{"formula": "delafossite CuInO₂", "sg": "R3̄m", "case": "shear strain of +1.2% between the [112̄0] and [11̄00] directions", "expt.": "unstrained CuInO2 (3-layer polytype, R-3m): highest zone-centre phonon 678 cm⁻¹ (powder, Raman)", "xc": "HISS", "remark": "without LO-TO splitting", "highest zone-center phonon [cm-1]": 705}
{"formula": "Mg₄OSb₂", "sg": "I4/mmm", "case": "in the unit cell of Mg₄Bi₂O", "xc": "LDA", "lowest optical phonon at the zone centre (negative if imaginary) [cm⁻¹]": 84.35}